Zn19Ge(CN2)20 in No. 1 by DFT-r2SCAN -> volume 13.1 Å³ per atom
Lu7As3Se6 in No. 162 by DFT-r2SCAN -> E_f -1.94 eV per atom
Mg9In2O12 in P-3m1 by DFT-HSE06 -> computed direct gap E_g^dir 4.46 eV
Rb2Cu2ZnSeS2 in No. 62 by DFT-HSE06 -> computed direct gap E_g^dir 2.23 eV
Be9(SeO5)(SeO4)8 in No. 1, (011) surface by DFT-r2SCAN -> surface formation energy 0.47 J/m²
changchengite (BiIrS) by DD-r2SCANH with spin-orbit coupling -> computed energy band gap 1.02 eV
Ti3TaSi4 in No. 6 by DFT-r2SCAN -> magnetic moment 0.00 μB/atom
Ra4Nb6O13 in No. 107 by DFT-r2SCAN -> ρ_calc 8.20 g/cm3, energy above the convex hull of competing phases 24 meV atom⁻¹, cohesive energy (E_coh) 6.34 eV per atom, DOS(E_F) 0.19 per eV per atom
TlInO2 in No. 166 by DFT-r2SCAN -> E_f -1.34 eV per atom
Ir2Ga in No. 55 by DFT-r2SCAN -> ρ_calc 17.89 g/cm3, energy above the convex hull of competing phases 26 meV atom⁻¹, cohesive energy (E_coh) 5.96 eV per atom, DOS(E_F) 0.41 per eV per atom
BeGaB3O7 in No. 11 by DFT-HSE06 -> computed direct gap E_g^dir 6.95 eV, computed E_g^SOC 6.80 eV, ρ_calc 4.09 g/cm3, energy above the convex hull of competing phases 40 meV atom⁻¹
Ba3ZnGa in No. 63 by r2SCAN+rVV10 -> E_f -0.26 eV per atom
lithium tellurate in No. 15 by r2SCAN+rVV10 -> volume 10.6 Å³ per atom [observed: Li2TeO4 (P4122): volume 10.82 Å³/atom (diffraction)]
ordered Mg0.8Zn0.2S in No. 4 by DFT-r2SCAN -> volume 22.0 Å³ per atom
La16TbIr15O48 in P1, (11-1) surface by DFT-r2SCAN (remark: may be polar) -> surface formation energy 1.40 J/m²
AgBi6Zr6S19Cl5 in No. 11 by r2SCAN+rVV10 -> computed energy band gap 1.18 eV
LiMn4(PO4)3 in No. 62 by r2SCAN+U -> volume 11.5 Å³ per atom
CsAuC8 in No. 47 by r2SCAN+rVV10 (remark: with spin-orbit coupling) -> energy above the convex hull of competing phases 90 meV atom⁻¹
In19P14Te7 in No. 157 by r2SCAN+rVV10 -> ρ_calc 5.12 g/cm3, energy above the convex hull of competing phases 54 meV atom⁻¹, cohesive energy (E_coh) 3.26 eV per atom, DOS(E_F) 0.13 per eV per atom
Y5CuAgBi in Fmmm, neutral Bi vacancy by DFT-PBEsol -> change in total supercell magnetisation on introducing a vacancy 0.00 μB
magnesium zirconate in No. 161 by DFT-r2SCAN -> volume 11.5 Å³ per atom
Ga2Ge2O7 in No. 14 by DFT-r2SCAN -> computed energy band gap 3.36 eV
Cu2ScO4 in C2/c by r2SCAN+U -> volume 9.9 Å³ per atom
Y2PtSi6 in No. 64, (111) surface by DFT-r2SCAN -> surface formation energy 1.43 J/m²